Calculated properties

As<sub>4</sub>BeGe<sub>2</sub>Zn (I-4), +6.75% [100]/[001] shear strain / DD-RSH-CAM / calculated direct gap E<sub>g</sub>,dir 1.157 eV
Sr2Pd3Ge (R-3m) / DFT-r2SCAN / mean density of states in a window of roughly ±0.2 eV centred on E<sub>F</sub> 0.417 states/eV per atom / Drude plasma energy ħω_p averaged over directions 4.243 eV / unscreened plasma energy in the basal plane 3.548 eV / c-axis Drude plasma frequency 5.370 eV / direction-averaged ρλ 17.36 10⁻¹⁶ Ω m² / product of resistivity and electron mean free path in the ab plane 23.44 10⁻¹⁶ Ω m²
O<sub>8</sub>PSr<sub>3</sub>V (R3m) / DFT-HSE06 (remark: without LO-TO splitting) / top zone-centre optical mode 1055 1/cm
3R-AgInO<sub>2</sub>, -1% uniaxial strain parallel to [11-20] / DFT-PBEsol (remark: without LO-TO splitting) / top zone-centre optical mode 603 1/cm; vs lab value: unstrained AgInO2 (3-layer polytype, R-3m): highest zone-centre phonon = 614 cm⁻¹ (powder, Raman)
N<sub>3</sub>NbTaV (P3) / PBEsol+DMFT / calculated bandgap 0.00 eV
BaHfN2 (I-42d), on the lattice of BaTiN2 / RS-DDH / calculated direct gap E<sub>g</sub>,dir 3.626 eV; vs lab value: unstrained BaHfN2 (P4/nmm): smallest direct gap = 2.18 eV (298 K, diffuse reflectance)
HLaSTe (Pm) / DFT-HSE06 / v<sub>t</sub> (polycrystal) 1.782 km s⁻¹ / Debye temperature from elastic wave velocities 198.0 K
Be<sub>2</sub>Bi<sub>3</sub>PSi<sub>2</sub> (C2) / DFT-HSE06 / mass per unit volume 6.370 g/cm3 / mean nearest-neighbour distance 2.334 Å / a 12.82 Å / unit-cell parameter b 5.783 Å / lattice constant c 5.744 Å / lattice angle β of the conventional cell 116.3 deg
barium strontium nickel oxide (BaSr2NiO4) (C2/c) / DFT-r2SCAN / highest spin magnetic moment among all atomic sites 1.371 Bohr magnetons
Zn2AlGaP2O2 (Pc) / MACE-MPA-0 (machine-learned potential) / isotropic shear modulus μ (Hill approximation) 35.94 GPa / Young's modulus (Voigt–Reuss–Hill average) 96.02 GPa / maximum phonon frequency at Γ (simulation cell) 592.0 1/cm / energy of mixing ΔE<sub>mix</sub> (reference states: ZnGaPO and ZnAlPO, both in space group Pca21) 1.653 meV atom⁻¹ / Poisson's ratio ν<sub>H</sub> in the Hill approximation 0.336 / longitudinal sound velocity v<sub>l</sub> (polycrystalline) 5.872 km s⁻¹
CaS<sub>2</sub>Sc (R-3m) / DFT-r2SCAN / mean density of states in a window of roughly ±0.2 eV centred on E<sub>F</sub> 0.423 states/eV per atom / Fermi-surface average of v<sub>F</sub> 5.099 10⁵ m/s / Drude plasma energy ħω_p averaged over directions 4.321 eV / unscreened plasma energy in the basal plane 4.669 eV / c-axis Drude plasma frequency 3.523 eV / direction-averaged ρλ 15.87 10⁻¹⁶ Ω m²
Be<sub>3</sub>CdS<sub>3</sub>Se (Pmm2), +3% uniaxial strain parallel to [100] / DFT (LDA) (remark: without LO-TO splitting) / top zone-centre optical mode 607 1/cm
AlNiPtTi (F-43m) / RPA@r²SCAN / ΔE<sub>f</sub> -0.78 eV atom⁻¹
Pt3Zn (I4/mmm) / PET-OMAD-S (machine-learned potential) / atomic volume 14.6 Å³ per atom; vs lab value: Pt3Zn (Pm-3m): volume = 14.75 Å³/atom (diffraction)
AgAl<sub>2</sub>LiSe<sub>2</sub>Te<sub>2</sub> (C2) / DFT-r2SCAN / ΔE<sub>f</sub> -0.79 eV atom⁻¹
L12 GeNi<sub>3</sub> (Pm-3m) / MS-PBEl / Fermi-surface average of v<sub>F</sub> 1.571 10⁵ m/s